DFT results

r2SCAN predicts that Yb4Pd7Ge6 [Im-3m] has an enthalpy of formation of -0.81 eV atom⁻¹.
HSE06 gives CdCl2 [Pnnm] a computed band gap of 4.13 eV. Experimentally, CdCl2 (R-3m) has a band gap of 6.4 eV (single crystal, near-normal-incidence reflectance).
HSE06 gives Ba2ZnMoO6 [P4/mmm] a net magnetization of 0.00 μB per atom.
r2SCAN gives SrCaIBr3 [Pc] an electronic contribution to the dielectric constant of 3.43.
HSE06 gives AgReO4 [I4_1/a] a computed band gap of 3.42 eV.
r2SCAN predicts that Sr2Ti2O5 [P4/mmm] has a maximum local moment m_max of 0.21 Bohr magnetons, a spontaneous magnetization of 0.04 T and a modulus of the electron spin polarization P(EF) of 56 %.
time-dependent LDA predicts that LiHCl2 [Pnnm] has an energy loss at the strongest EEL peak by time-dependent density functional theory of 20.5 eV.
HSE06 predicts that Cs3Au3Sb2 [R-3m] has a computed smallest direct gap of 1.84 eV.
r2SCAN+rVV10 with independent particles and HSE06's gap, at long wavelengths gives SiP2OF2 [P1] a long-wavelength birefringence in the independent-particle approximation of 0.528 and a zero-frequency IPA refractive index n(0) of 2.32.
perturbation theory (r2SCAN) gives KNbN2 [I-42d] (temperature: 300, bands: hse06, carriers: holes, doping: 19) an ε∞ (AMSET input) of 5.9.
r2SCAN gives BaIr2BP [P4/nmm] an average volume per atom of 18.7 Å^3/atom.
r2SCAN predicts that CaMgZr2N4 [I-4m2] has an average volume per atom of 12.3 Å^3/atom.
r2SCAN+rVV10 predicts that TlSbO3 [P-31c] has an average volume per atom of 17.2 Å^3/atom. When TlSbO3 (P6322) is measured, the volume is 17.40 Å³/atom (diffraction).
PBE against the same structure predicts that CoP2 [Pnnm] (compare: structure) has a PBE energy above the lower-lying structure in the trial's report of 35 meV atom⁻¹.
r2SCAN+rVV10 gives TlLuTe2 [R-3m] a min. optical phonon freq. of 43 cm-1, a maximum phonon frequency ω_max at Γ (with NAC) of 159 cm-1 and a ν(Tl) for oscillation in unison with its own images of 47 cm-1.
r2SCAN predicts that CsTlTi2O5 [Cm] has a net magnetization of 0.00 μB per atom.